[r²SCAN+rVV10] cubic NiSe₂: P-wave velocity = 4.79 km s⁻¹, transverse sound speed cT = 2.95 km s⁻¹, Debye temperature = 370 K [experiment: Debye temperature 297 K (calorimetric, near 0 K, from T^3 law)]
[revPBE+D3] PrFe4P12 in Im-3: single-crystal elastic constant C33 = 371 GPa, single-crystal elastic constant C44 = 124 GPa, single-crystal elastic constant C66 = 124 GPa
[r²SCAN-L] orthorhombic Cr₇C₃: spin moment at the Cr site = 0.00 Bohr magnetons
[r²SCAN+D4] β-K3AlF6 in I4/m: theoretical min. direct gap = 7.66 eV
[BEEF-vdW] CuInTe2 in I-42d: P-wave velocity = 3.33 km s⁻¹, transverse sound speed cT = 1.78 km s⁻¹, Debye temperature = 184 K [experiment: longitudinal speed of sound 3.52 km/s (at room temperature, by ultrasonic pulse-echo, on a polycrystal), transverse speed of sound 1.853 km/s (polycrystal, 295 K, ultrasonic pulse-echo), Debye temperature 191.4 K (T to 0 K limit)]
[r²SCAN+rVV10] Co2FeGa in Fm-3m: spin moment at the Co site = 1.32 Bohr magnetons, spin moment at the Fe site = 2.94 Bohr magnetons
[rev-vdW-DF2] Sm2Mn3Sb4S12 in C2/m: cell volume per atom = 21.5 Å^3/atom [experiment: volume 22.05 Å³/atom (293 K, diffraction)]
[r²SCAN+D3] sulvanite NbCu₃S₄: theoretical min. direct gap = 2.25 eV